DFT results

DFT-PBE run on RuCo2Si6 [Immm] finished: density of states within about 0.2 eV of the Fermi level = 0.462 states/eV per atom
PBE+rVV10L run on Ag (remark: doubtful) finished: density of states within about 0.2 eV of the Fermi level = 0.263 states/eV per atom
DFT-PBE run on MgCd2 [C2/m], (001) plane strained biaxially by +2% finished: density of states within about 0.2 eV of the Fermi level = 0.301 states/eV per atom
optB88-vdW run on ScZrRu3Ni3 [P-4m2], +1.6% [110] uniaxial strain finished: density of states within about 0.2 eV of the Fermi level = 0.986 states/eV per atom
DFT (LDA) run on ordered Ta0.4Nb0.6C [C2/m] finished: density of states within about 0.2 eV of the Fermi level = 0.336 states/eV per atom
WC run on ZrNbCN [P4/mmm] finished: density of states within about 0.2 eV of the Fermi level = 0.360 states/eV per atom, mean Fermi velocity = 7.810 10⁵ m/s
PBE+SOC run on 1T-TiTe2 [P-3m1] finished: density of states within about 0.2 eV of the Fermi level = 0.493 states/eV per atom, mean Fermi velocity = 4.309 10⁵ m/s
DFT-PBEsol run on LaFeNi4 [P-6m2], (0001) plane strained biaxially by +1.5% finished: density of states within about 0.2 eV of the Fermi level = 1.010 states/eV per atom, spin polarisation near the Fermi level = -53.83 %, largest spin moment on one atom = 2.563 μB, energy relative to the unstrained cell = 3.726 meV/atom, mean in-plane stress, positive in tension = 3.163 GPa; vs experiment: unstrained LaFeNi4 (alloy, P6/mmm): ordered moment = 2.11 μB (for Fe, 20 K, neutron powder diffraction)
LDA (VWN) run on A15 V3Pb, +1.6% [111] uniaxial strain finished: density of states within about 0.2 eV of the Fermi level = 1.390 states/eV per atom
AM05 run on CoTiF6 [Fm-3m], (001) plane strained biaxially by -1.5% (remark: not the ground state) finished: density of states within about 0.2 eV of the Fermi level = 0.802 states/eV per atom, spin polarisation near the Fermi level = -100 %, largest spin moment on one atom = 2.712 μB
DFT-PBE run on ordered WGe0.5Si1.5 [Amm2], (100) plane strained biaxially by -3% (remark: doubtful) finished: density of states within about 0.2 eV of the Fermi level = 0.097 states/eV per atom
DFT (LDA) run on AlPTe4 [I222] (remark: doubtful) finished: density of states within about 0.2 eV of the Fermi level = 0.305 states/eV per atom
DFT-PBEsol run on PdPtSbBi [P3m1] finished: density of states within about 0.2 eV of the Fermi level = 0.530 states/eV per atom, mean Fermi velocity = 7.233 10⁵ m/s
MS2 run on ordered W0.5Mo0.5Ge0.5Si1.5 [Cm], +3% [100] uniaxial strain finished: density of states within about 0.2 eV of the Fermi level = 0.138 states/eV per atom
LDA (VWN)+SOC run on WC-type NbN finished: density of states within about 0.2 eV of the Fermi level = 0.122 states/eV per atom
LAK run on Ta2RuCu [P4mm] finished: density of states within about 0.2 eV of the Fermi level = 0.387 states/eV per atom, mean Fermi velocity = 4.305 10⁵ m/s